Calculated properties

crystal & space group & system & method & result & lab value \\
\hline
rutile iridium oxide & - & -2.4% biaxial strain in the (001) plane & DFT (PBEsol) & lattice parameter a 4.364 Å; lattice constant c 3.202 Å; ρ 12.21 g/cm³; average nearest-neighbor distance 1.923 Å; shortest Ir–neighbor distance in the first coordination shell 1.923 Å; longest Ir bond length in the first coordination shell 1.978 Å & unstrained IrO2 (P42/mnm): density 11.655 g/cm³; unstrained IrO2 (rutile, P42/mnm): a = 4.49, c = 3.14 Å \\
CsCl-type LuHg & Pm-3m, no. 221 & - & DFT (PBEsol) & V/N 23.2 Å3/atom & volume 23.46 Å³/atom (diffraction) \\
defect chalcopyrite zinc indium selenide & - & - & DFT (PBEsol) & hole effective mass m$_{h}$* harmonically averaged over directions 0.221 mₑ; G$_{VRH}$ 18.92 GPa; isotropic Young's modulus in the Voigt–Reuss–Hill (VRH) scheme 47.95 GPa; elastic stiffness constant C$_{11}$ 48.98 GPa; elastic stiffness constant C$_{12}$ 28.70 GPa; elastic stiffness constant C$_{13}$ 25.87 GPa & - \\
beryllium (Be) & P6$_{3}$/mmc, no. 194 & +2.4% uniaxial strain along [0001] & DFT (r2SCAN) & ρλ along the c-axis 29.30 10⁻¹⁶ Ω m²; longitudinal stress in uniaxial tension (+) or compression (−) 9.180 GPa & - \\